[PBEsol] Cs2SrMnBr6 (Fm-3m): mean atomic volume = 34.8 A^3/atom
[WC] KNa2ZnH5 (Immm), -1% biaxial strain in the (001) plane: mean atomic volume = 12.7 A^3/atom
[LDA] AgAl2LiS4 (#82): mean atomic volume = 19.5 A^3/atom
[PET-MAD-S 1.6 (machine-learned potential)] BeCd2S4Zn (#160): mean atomic volume = 21.0 A^3/atom
[PBEsol] CGe3Si2 (#156), +2.4% biaxial strain in the (11-20) plane: mean atomic volume = 18.7 A^3/atom
[BLYP] Pb3Te5Zn2 (#119): mean atomic volume = 43.8 A^3/atom
[SOGGA] Ga3InP3Sb (#156), at 3 GPa: mean atomic volume = 22.3 A^3/atom
[PBEsol] Sc2PtAg (P4/mmm): mean atomic volume = 18.3 A^3/atom
[HSE06] In4As2NP (Cm), +2% uniaxial strain along [001]: mean atomic volume = 24.2 A^3/atom
[PBEsol] ScNb3 (P63/mmc): mean atomic volume = 19.0 A^3/atom
[r²SCAN] Ba3Mn2S6 (I4/mmm): mean atomic volume = 25.6 A^3/atom
[PBEsol] BaCdF4 (Cmc21): mean atomic volume = 17.0 A^3/atom
[PET-OMat-S (machine-learned potential)] Al3InN4 (#38), -0.8% uniaxial strain along [100]: mean atomic volume = 11.9 A^3/atom
[optB86b-vdW] NbPt2 (#71), +2% uniaxial strain along [010]: mean atomic volume = 16.0 A^3/atom [experiment: unstrained NbPt2 (Immm): volume = 15.60 Å³/atom (diffraction)]
[PBEsol] Hg3Cu (Pm-3m): mean atomic volume = 19.0 A^3/atom
[PET-OMAD-S (machine-learned potential)] KSbSn (#156): mean atomic volume = 35.4 A^3/atom [experiment: KSbSn (P63mc): volume = 35.89 Å³/atom (diffraction)]
[PBEsol] Ba3Li2Zn (P4/mmm): mean atomic volume = 37.2 A^3/atom
[MACE-MPA-0 (machine-learned potential)] VTi3Si2Ge2 (Pmmm): mean atomic volume = 15.0 A^3/atom
[PET-OMat-S (machine-learned potential)] InGaN2 (P-4m2): mean atomic volume = 13.8 A^3/atom
[PET-OMat-S+D3(BJ) (machine-learned potential)] N2O2S3 (#15) (remark: doubtful: it relaxed to a cell whose proportions differ from the given one's by over 8%): mean atomic volume = 16.8 A^3/atom
[rVV10] GeTe (#166): mean atomic volume = 30.1 A^3/atom [experiment: GeTe (Fm-3m): volume = 27.27 Å³/atom (diffraction)]
[MS0] Hf3O8Si (#121): mean atomic volume = 10.4 A^3/atom
[AM05] AuPt (#221): mean atomic volume = 15.9 A^3/atom
[HSE06] Mg4SSe2Te (#25): mean atomic volume = 27.1 A^3/atom